Hf3SnO8 (space group I-42m, no. 121), +1.2% biaxial strain parallel to (001) by PET-OMat-S (machine-learned potential) => strain energy 5.023 meV/atom, ⟨σ_∥⟩ (tension positive) 5.790 GPa
Pb2ZnSnSe4 (space group R-3m) by PET-OMat-S (machine-learned potential) => elastic stiffness coefficient c11 49.72 GPa, elastic stiffness coefficient c12 55.34 GPa, elastic stiffness coefficient c13 38.46 GPa, elastic stiffness coefficient c33 80.78 GPa, elastic stiffness coefficient c44 18.70 GPa
Cs4TlF5 (space group I4, no. 79) by LDA => computed band gap 4.52 eV
HfRhCuAl (space group F-43m, no. 216) by r2SCAN+SOC => DOS within ~0.2 eV of E_F 0.551 states/eV per atom, mean Fermi speed 4.379 10⁵ m/s
In6N4PAs (space group P3m1, no. 156) by HSE (remark: doubtful: it includes the strain energy of another functional's geometry) => heat of formation 0.09 eV per atom
Ca3CdO4 (space group Pmmm), -0.5% biaxial strain in the (001) plane by GGA-PBEsol => ε(0) 16.1
YAgCu (space group I4mm, no. 107) by GGA-PBEsol => heat of formation -0.22 eV per atom
Ag2CdTiS2Se2 (space group Fmm2) by HSE => computed E_g (direct) 1.922 eV, hole effective mass m_h* harmonically averaged over directions 0.856 m0
AgH4MoNS4 (space group I-4, no. 82) by rVV10 (remark: without LO-TO splitting) => highest-frequency Γ mode without LO–TO splitting 3238 1/cm
TiAg2Al3 (space group Pm, no. 6) by GGA-PBEsol => min. optical phonon freq. at Γ (imag. as negative) 71.01 1/cm, electron-phonon coupling strength λ 0.257, electronic MFP λ_e (T = 300 K) 10.35 nm
MgCdZn2Se4 (space group I-42m, no. 121) by r²SCAN => mean atomic volume 25.0 Å³ per atom
FePdCu2 (space group P4mm), +2% uniaxial strain along [100] by EAM (force field) => strain energy 0.397 meV/atom, uniaxial stress σ (positive in tension) 0.447 GPa
PtSeS (space group P2/m, no. 10) by r2SCAN+rVV10 => heat of formation -0.47 eV per atom
InGa2AlP4 (space group C2/m, no. 12) by MACE-MPA-0 (machine-learned potential) => mean atomic volume 17.9 Å³ per atom
Fr2CuAgO4 (space group Amm2, no. 38), uniaxial strain ∥ [100]: +2% by GGA-PBEsol => strain energy 3.533 meV/atom, uniaxial stress σ (positive in tension) 2.417 GPa
LiC2O2 (space group C2/m, no. 12), +2% biaxial strain parallel to (010) by HSE => computed E_g (direct) 4.132 eV, strain energy 2.686 meV/atom, ⟨σ_∥⟩ (tension positive) 1.850 GPa
K2AgSb (space group Cmcm, no. 63), uniaxial strain ∥ [100]: -1.5% by HSE => mean atomic volume 34.6 Å³ per atom; vs observed: unstrained K2AgSb (C2221): volume = 33.97 Å³/atom (diffraction)
GaAlNP (space group Cc, no. 9) by HSE (remark: doubtful) => effective mass of electrons 0.33 m0
InAl4As4Sb (space group R3m, no. 160) by HSE => computed band gap 1.35 eV
IrAl (space group P3m1, no. 156) by GGA-PBEsol => mean atomic volume 14.2 Å³ per atom
GaBiO4 (space group Cmmm, no. 65) by r²SCAN => mean atomic volume 11.8 Å³ per atom
Pb3S2Se (space group C2/c, no. 15), under biaxial strain of -2.4% in the (001) plane, other dimensions fixed by r²SCAN => mean distance to the closest neighbouring atom 2.942 Å, shortest S–neighbor distance in the first coordination shell 2.915 Å, longest S–neighbour distance in the first coordination sphere 2.987 Å
Ti3Nb3Ir2 (space group Pmm2, no. 25) by r²SCAN => DOS within ~0.2 eV of E_F 0.832 states/eV per atom
MgSc2Pd3 (space group P4/mmm, no. 123), at a pressure of 2.5 GPa by HSE (remark: without LO-TO splitting) => highest-frequency Γ mode without LO–TO splitting 288 1/cm
SrCr2F6 (space group P-31m) by r²SCAN => net magnetic moment μ 0.89 μB/atom
HfZrRh2Sb2 (space group R3m, no. 160) by GGA-PBEsol => bulk modulus B 154 GPa
CaCu2Ga3 (space group P6/mmm, no. 191) by HSE => computed band gap 0.00 eV
AgGaSe2 (space group P-4m2, no. 115) by BEEF-vdW => mean atomic volume 26.4 Å³ per atom; vs observed: AgGaSe2 (I-42d): volume = 24.42 Å³/atom (diffraction)
Sc2HfTe4 (space group Cmmm, no. 65), -1% biaxial strain parallel to (001) by SevenNet-0 (machine-learned potential) => min. optical phonon freq. at Γ (imag. as negative) -31.27 1/cm
AgCu2AsTe4 (space group I-42m), +1.6% biaxial strain in the (001) plane by optB88-vdW => DOS within ~0.2 eV of E_F 0.282 states/eV per atom
V2Zn2C (space group R-3m, no. 166) by PET-OMat-S (machine-learned potential) => bulk modulus B 113 GPa
Fe2NiSi (space group Imm2, no. 44) by MS1 => net magnetic moment μ 1.29 μB/atom; vs observed: Fe2NiSi (inverse Heusler, Hg2CuTi type, F-43m): saturation moment per atom = 1.025 μB (SQUID magnetometry)